DFT results

## AgBiSeBr2 (Pnma)
HSE06+D3 results
calculated band gap: 2.0 eV

## SrZnAs2 (Imm2)
DFT (r2SCAN) results
calculated band gap: 0.0 eV

## CsGaS₂-mC16
r²SCAN+rVV10 results
volume: 30 Å³ per atom
lab value: volume = 30.83 Å³/atom (diffraction)

## ScVWO₇ (R3m, No. 160)
DFT (r2SCAN) results
net moment: 0.0 μB per atom

## Zn₂Si₂As₃P (C2, No. 5)
a fit to the RPA's screening (on r²SCAN's bands) results
inverse range of the screening: 1.23 Å⁻¹

## SrIn₂Ta₂O₇ (C2/m, No. 12)
r²SCAN+rVV10 results
calculated band gap: 0.4 eV

## Tl₃TaTe₄ (I4̄3m, No. 217)
r²SCAN+rVV10 results
energy of formation: -0.4 eV per atom

## Ti₃ZnAl₆ (Cmmm, No. 65)
DFT (r2SCAN) results
net moment: 0.0 μB per atom

## Hg₂MnF₆ (I4/m, No. 87)
r²SCAN+U results
volume: 21 Å³ per atom

## MnAsO₄ (manganese(III) arsenate) (C2/c, No. 15)
r²SCAN+U results
density: 4.54 g/cm³

## Ni₇O₈ (P4/mmm, No. 123)
r²SCAN+U results
net moment: 0.0 μB per atom

## KAuS (Cmcm, No. 63)
r²SCAN+rVV10 results
volume: 26 Å³ per atom
lab value: volume = 26.89 Å³/atom (diffraction)